{"formula": "Li₃NbS₄", "sg": "No. 215", "case": "+2.25% (001) biaxial strain", "xc": "r2SCAN meta-GGA", "remark": "without LO-TO splitting", "maximum zone-center phonon frequency (no LO-TO splitting) [1/cm]": 482}
{"formula": "SnS", "sg": "No. 62", "case": "-1.6% (010) biaxial strain", "xc": "HSE06 hybrid DFT", "calculated minimum direct energy gap [eV]": 1.121, "measured": "unstrained SnS (alpha-SnS, orthorhombic Pnma): smallest direct gap 1.3 eV (single crystal, 300 K, spectroscopic ellipsometry)"}